Calculated properties

Crystal; Space group; expt.; Method; Result
NbV3Cr4Al4; P-3m1; -; DFT (r2SCAN); "crystallographic density Dx 5.31 g/cm³; energy above the convex hull of competing phases 73 meV atom⁻¹; cohesive energy Ec 4.25 eV/atom; D(EF) 0.33 per eV per atom"
cubic RbFr2Sb; F-43m, #216; -; r²SCAN+rVV10; bulk modulus B0 14 GPa
triclinic ZrGaAuO4; P-1, #2; -; DFT (r2SCAN); E_form -2.27 eV/atom
Zr2TiN4; Pnma; -; DFT (r2SCAN); E_form -1.69 eV/atom
tetragonal Be4Li2SiP2; I4/mmm, #139; -; DFT (r2SCAN); magnetization M 0.00 μB per atom
cubic AlRu4Co3; Im-3m, #229; -; DFT (r2SCAN); magnetization M 1.39 μB per atom
orthorhombic Sn2MnHf; Pbam, #55; -; DFT (r2SCAN); "crystallographic density Dx 9.72 g/cm³; energy above the convex hull of competing phases 16 meV atom⁻¹; cohesive energy Ec 4.23 eV/atom; D(EF) 0.45 per eV per atom"
monoclinic Sc2Te3; C2/m, #12; Sc2Te3 (Fddd): volume = 29.41 Å³/atom (298 K, diffraction); a learned potential, on a structure that the potential relaxed and DFT didn't; "V_MLIP (MLIP-relaxed geometry, not DFT-relaxed) 29.14 Å^3/atom; energy of formation ΔEf from a machine-learned interatomic potential at the geometry optimized with that potential rather than DFT -1.375 eV/atom; MLIP energy above competing phases (MLIP-relaxed structure, no DFT relaxation) 38 meV atom⁻¹"
tetragonal RuMnO4; I41md, #109; -; r²SCAN+U; "maximum altermagnetic splitting ΔE_max 0.45 eV; average altermagnetic (AM) splitting of opposite-spin bands 0.127 eV; energy by which the lowest altermagnetic ordering is favored over its best non-AM competitor 1.2 meV per magnetic atom"
Al2Ge; I4/mmm; -; DFT (r2SCAN); computed bandgap 0.00 eV
orthorhombic Cs2XeF6; Cmce, #64; -; hybrid DFT (HSE06); computed minimum vertical gap between the valence and conduction bands 2.91 eV
trigonal PdFeBaAs2; P3m1, #156; -; DFT (r2SCAN); volume 23.1 Å^3/atom
orthorhombic VScCaO4; Pnma, #62; -; DFT (r2SCAN); bulk modulus B0 170 GPa
monoclinic LiSi2N3; Cc, #9; -; hybrid DFT (HSE06); computed minimum vertical gap between the valence and conduction bands 4.39 eV
tetragonal Pd5V; P4/nmm, #129; -; DFT (r2SCAN); "modulus of elasticity in shear 72 GPa; Young's modulus 192 GPa"
hexagonal AlOs4FeB2; P-6m2, #187; -; DFT (r2SCAN); magnetization M 0.00 μB per atom